Calculated properties

formula  space group  system  theory  remark  result  experiment
rock-salt LuS  Fm-3m  +1.5% biaxial strain in the (001) plane, other dimensions held  PBEsol  -  basal-plane ρe-ph at 300 K 26.27 μΩ-cm; 300 K lattice-scattering resistivity along c 22.10 μΩ-cm; λ 0.812; electron mean free path λ (300 K) 3.886 nm  -
zinc-blende ZnS  F-43m  -1.5% biaxial strain in the (001) plane  GW (G0W0@PBE)  -  calculated energy gap 3.40 eV  unstrained ZnS (zincblende, F-43m): band gap 3.54 eV (300 K, direct)
TiS  P-6m2  -  MACE-MPA-0 (machine-learned potential)  -  cell volume per atom 15.0 A^3/atom  TiS (R-3m): volume 14.86 Å³/atom (diffraction)
β-LiAl  Fd-3m  -  PW91  -  electronic density of states near the Fermi level (within about 0.2 eV) 0.174 states/eV per atom; mean Fermi speed 5.507 10⁵ m/s  -
stishovite (SiO2)  P42/mnm  at 2 GPa  PBEsol on HSE06 bands with spin–orbit coupling  -  spherically averaged electron mobility μn (300 K) 372.4 cm² V⁻¹ s⁻¹; 300 K electron mobility parallel to the basal plane 338.3 cm² V⁻¹ s⁻¹; 300 K electron mobility along the crystallographic c-axis 440.6 cm² V⁻¹ s⁻¹  SiO2 (amorphous, vitreous) at ambient pressure: electron mobility 20 cm²/(V s) (approximate value); SiO2 (phase not stated) at ambient pressure: electron mobility 20 cm²/(V s) (300 K)
TaNb3C4  Pm-3m  -  PBE  -  bulk elastic modulus 308 GPa  -
zinc-blende ZnSe  -  at 0.5 GPa  PBE  -  cell volume per atom 23.4 A^3/atom  ZnSe (F-43m) at ambient pressure: volume 22.55 Å³/atom (diffraction)
YInN2  P3m1  -  PBEsol  -  elastic tensor component C33 103.4 GPa; elastic tensor component C44 45.13 GPa; ν (Hill average) 0.360; longitudinal sound velocity vl (polycrystalline) 5.224 km/s; S-wave velocity of the polycrystalline material 2.444 km/s; Debye temperature from elastic wave velocities 322.0 K  -
Ca2SeS  P4/mmm  -  rSCAN  -  reciprocal of the direction-averaged inverse hole effective mass 0.459 m0  -
AlB2-type TaB2  P6/mmm  -2% biaxial strain in the (11-20) plane  PBEsol  without LO-TO splitting  top zone-centre optical mode 876 cm^-1  -
B6O  R-3m  -3% biaxial strain in the (0001) plane  PBEsol  -  strain along the (0001) plane normal 0.765 %  -
B1 CsF  -  -  PET-OMAD-S (machine-learned potential)  -  arithmetic mean of the Voigt and Reuss shear moduli 11.07 GPa; VRH Young's modulus 29.07 GPa; elastic tensor component C11 47.88 GPa; elastic tensor component C12 14.83 GPa; elastic tensor component C44 8.42 GPa; ν (Hill average) 0.313  shear modulus 9.61 GPa (NaCl structure, polycrystal, 298 K, Voigt-Reuss-Hill average of single-crystal constants, from single-crystal elastic constants), Young's modulus 25.41 GPa (NaCl structure, polycrystal, 298 K, Voigt-Reuss-Hill average of single-crystal constants, from single-crystal elastic constants), C11 44.06 GPa (NaCl structure), C12 13.8 GPa (NaCl structure), C44 7.58 GPa (rocksalt), Poisson's ratio 0.318 (Voigt-Reuss-Hill average of Haussühl's measured elastic constants)
Ta2NbRu3  P4/mmm  -  vdW-DF-cx  doubtful: it includes the strain energy of another functional's geometry  ΔEf -0.27 eV/atom  -
GaBAs2  R3m  -  PBEsol  doubtful: the gap is so narrow that the bands may be inverted  CBM effective mass 0.33 m0  -
antifluorite Na2Se  -  -1.5% uniaxial strain along [001]  rSCAN  -  calculated energy gap 2.60 eV  -
PtS  P42/mmc  +3% uniaxial strain along [001], other dimensions held  PBEsol  -  E_strained − E_unstrained 15.69 meV per atom; stress along the uniaxial loading direction (positive for tension) 9.105 GPa  -